First-principles data

At the r²SCAN level, HfGeS [P4/nmm] shows a volume of 17.4 A^3/atom. When it is measured, the volume is 17.25 Å³/atom (diffraction).
According to HSE, Mg2SeTe [R-3m] (+1% uniaxial strain along [1-100], other dimensions held) has a calculated min. direct gap of 2.041 eV, a strain energy Es of 0.735 meV/atom and a σ (uniaxial, tension positive) of 1.054 GPa.
At the MS-B86bl level, hafnium disulphide [Pbcn] shows a formation energy from the elements of -1.40 eV per atom.
According to PET-MAD-S 1.6 (machine-learned potential), In3NAs2 [P3m1] (+2% equibiaxial strain in (10-10), other strain components zero) has a wavenumber of the lowest-lying optical phonon at the Brillouin zone centre (negative if imaginary) of 40.30 cm⁻¹.
At the MACE-MPA-0 (machine-learned potential) level, BaSrHf3Se8 [Cm] shows a formation energy from the elements of -1.53 eV per atom.
According to OFR2, Ru2CuZn [P4mm] has a volume of 12.9 A^3/atom.
At the r²SCAN level, LiTlZrF6 [P312] (+3% (0001) biaxial strain) shows a static εr of 9.5.
According to HSE, Sn3Ge2SiN8 [R3m] has an incompressibility of 233 GPa.
According to r²SCAN, La2Rh3Zn [R-3m] has an e-ph resistivity at 300 K (I ∥ ab) of 37.76 μΩ cm, a ρph(300 K) along c of 28.35 μΩ cm, an EPC constant λ of 0.451 and an electron mean free path at 300 K of 5.227 nm.
According to r²SCAN, CaGe4O9 [C2] (-0.5% biaxial strain in the (010) plane) has a maximum first-shell bond length around calcium of 2.566 Å and a lattice strain perpendicular to the (010) planes of 0.473 %.
According to WC, scandium monotelluride [P6_3/mmc] (+1.6% (0001) biaxial strain) has a wavenumber of the lowest-lying optical phonon at the Brillouin zone centre (negative if imaginary) of 74.90 cm⁻¹.
According to r²SCAN+D3(BJ), nitrogen [Immm] (3 GPa) has a volume of 14.8 A^3/atom.
According to GGA-PBEsol, thiogallate-type cadmium thioaluminate has a formation energy from the elements of -0.98 eV per atom.
According to r²SCAN+D3(BJ), scandium oxybromide [Imma] (remark: without LO-TO splitting) has a highest optical phonon frequency at Γ of 582 cm⁻¹.
According to GGA-PBEsol, Ag3IrAu2 [P4/mmm] has a wavenumber of the lowest-lying optical phonon at the Brillouin zone centre (negative if imaginary) of 44.26 cm⁻¹.
According to r²SCAN, Cs2Ag2Cd2Te3Se [C2] has a static εr of 12.6.
At the HSE level, Li2HfIn3 [P4/mmm] shows a volume of 19.5 A^3/atom.
At the AFQMC level, barium peroxide [Immm] shows a cohesive energy of 4.457 eV per atom.
According to LDA, Ti3S2Se4 [P-3m1] has a wavenumber of the lowest-lying optical phonon at the Brillouin zone centre (negative if imaginary) of 36.48 cm⁻¹.
At the GGA-PBEsol level, chalcopyrite zinc silicon nitride (2.5 GPa) shows a calculated min. direct gap of 3.348 eV.
According to MACE-MPA-0 (machine-learned potential), Si4GeSn3 [Pmm2] (+0.8% (010) biaxial strain) has a volume of 26.1 A^3/atom.
According to r²SCAN, InBr2I [P6_3/mmc] has a mass per unit volume of 3.487 g/cm^3, a mean NN distance of 2.876 Å, a unit-cell parameter a of 5.087 Å, a lattice parameter c of 17.07 Å and an average distance from the In site to its 6 nearest neighbors of 3.315 Å.
At the HSE level, corundum-type vanadium(III) oxide [R-3c] (-3.6% (10-10) biaxial strain) (remark: doubtful) shows a calculated band gap Eg of 1.27 eV. In experiments on unstrained V2O3 (phase not stated), the band gap is 0.66 eV (low-temperature insulating phase).
At the optB88-vdW level, HOF [P212121] shows a wavenumber of the lowest-lying optical phonon at the Brillouin zone centre (negative if imaginary) of 85.77 cm⁻¹.
According to Stillinger-Weber (force field), Cd3Zn3SeTe5 [P3m1] (2 GPa) has a volume of 28.9 A^3/atom.
According to GGA-PBEsol, Ca2GaIO6 [R3] has an electron effective mass m* of 0.85 mₑ.
According to MACE-MPA-0 (machine-learned potential), Ni3In2Sb [P6/mmm] (remark: without LO-TO splitting) has a highest optical phonon frequency at Γ of 215 cm⁻¹.
According to GGA-PBEsol, Au2Ga2GeO6 [C2/m] (9 GPa) has a volume of 11.9 A^3/atom.
According to r²SCAN, Be2SnGeP4 [I-4] (-0.5% (001) biaxial strain) (remark: without LO-TO splitting) has a highest optical phonon frequency at Γ of 600 cm⁻¹.
According to r²SCAN, TiRhPtIn [I-4m2] has a room-temperature resistivity of 23.0 μΩ cm.
At the r²SCAN0 level, ZnIn2SnO6 [R3] (+2.4% uniaxial strain along [0001]) shows a calculated band gap Eg of 4.03 eV.
According to SCAN+rVV10, InAl3P3As [R3m] has a calculated band gap Eg of 1.48 eV.